Ag1 Ir2 Rh3 in P3m1, #156, +1.5% [0001] uniaxial strain by r2SCAN -> mean transverse strain -0.400 %
Hf6 N2 Ti1 Zr1 in P4/mmm, #123, ordered, space group P4/mmm, 67% unlike pairs by HSE03 -> theoretical band gap 0.00 eV
NbRh2Cu3Al2 in P3m1 by SevenNet-0 (machine-learned potential) (remark: without LO-TO splitting) -> top optical phonon 360 cm⁻¹
Sc3BiSeS5 in P21/m by r2SCAN -> volume 21.6 Å³ per atom
C2H4FNS in P-1, #2 by SevenNet-0+D3(BJ) (machine-learned potential) -> volume 10.2 Å³ per atom
Fe1 Ga5 Ta1 in P4/mmm, #123, ε_biax = -2.25% in the (001) plane, all other strains zero by PBEsol -> reflectance at 589 nm 51.46 %, refractive index at 589 nm 3.339, extinction coefficient at 589 nm 2.948, refractive index at 193 nm 1.565, extinction coefficient at 193 nm 3.167
Ac2SeH4 in R-3m by PBEsol -> hole mass (harmonic mean over directions) 0.359 m_e, shear modulus (Hill average) 38.77 GPa, Young's modulus (Hill average) 97.53 GPa, elastic constant C11 137.7 GPa, elastic constant C12 43.45 GPa
CaLaIrCo in Amm2 by r2SCAN (remark: doubtful: it includes the strain energy of another functional's geometry) -> energy of formation -0.26 eV per atom
Co1 Ti2 in I4/mmm, #139 by PBEsol+DMFT -> largest lasting moment of a d shell in the paramagnet 0.282 μB, largest instantaneous moment of a d shell 1.649 μB, mass enhancement of the quasiparticles 1.381
Br6 In2 W1 in Fm-3m, #225 by SCAN -> density of states within about 0.2 eV of the Fermi level 1.101 states/eV per atom
Cu1 Pd1 in Pmmn, #59, using the PdAg cell parameters by LDA (remark: doubtful: the average over energy may be far from the value at the Fermi level itself, and can even change the other way) -> density of states within about 0.2 eV of the Fermi level 0.722 states/eV per atom
Al3 Cu2 Ni2 in I4mm, #107 by PET-OMat-S (machine-learned potential) -> lowest optical phonon at the zone centre (negative if imaginary) 113.7 cm⁻¹
Ge1 Mg2 Ni4 Zr1 in P4/mmm, #123 by HSE06 -> volume 13.9 Å³ per atom
Hf2 Se10 Sn2 Zr1 in P-3m1, #164 by PET-MAD-S 1.6+D3(BJ) (machine-learned potential) -> energy of formation -1.11 eV per atom
Al1 As1 In1 P1 in Pmm2, #25, under 3 GPa pressure by PBEsol (remark: without LO-TO splitting) -> top optical phonon 426 cm⁻¹
Al2 S5 Se1 Zn3 in R3, #146, ε_biax = +3% in the (0001) plane, all other strains zero by HSE06 -> onset of strong absorption (10 per μm) 4.405 eV, reflectance at 589 nm 14.91 %, refractive index at 589 nm 2.258, extinction coefficient at 589 nm 0.000, refractive index at 193 nm 2.748, extinction coefficient at 193 nm 1.565
C22Br14 in C2/m by r2SCAN+D3(BJ) -> mean distance from the Br site to its first shell of neighbours 1.875 Å
As1 Cu3 S3 Se1 in Ama2, #40 by PET-OMat-S (machine-learned potential) -> bulk modulus 70 GPa
Mn3 Sn1 in P63/mmc, #194, +3.6% shear deformation between [0001] and [1-100] by r2SCAN -> density of states within about 0.2 eV of the Fermi level 0.794 states/eV per atom, spin polarisation near the Fermi level -53.38 %, largest spin moment on one atom 3.824 μB [experiment: unstrained Mn3 Sn1 (P63/mmc): ordered moment 3 μB (for Mn, by neutron diffraction)]
Co1 Ge1 La1 in P4/nmm, #129, -2.25% isotropic strain within the (001) plane by rVV10 -> volume 20.7 Å³ per atom [experiment: unstrained Co1 Ge1 La1 (P4/nmm): volume 20.60 Å³/atom (diffraction)]
K6H4ClF in C2/m by optB88-vdW -> theoretical band gap 3.56 eV
Mg2 N4 P1 Ti1 in Fmm2, #42 by MACE-MPA-0 (machine-learned potential) -> elastic Debye temperature 642.8 K
Co5 Ni2 Pd1 in R3m, #160, under 5 GPa pressure by SOGGA -> density of states within about 0.2 eV of the Fermi level 1.187 states/eV per atom, spin polarisation near the Fermi level -72.46 %, largest spin moment on one atom 1.720 μB
Pd5 Pt3 in I-4m2, #119 by HSE06 (remark: doubtful: it includes the strain energy of another functional's geometry) -> energy of formation -0.04 eV per atom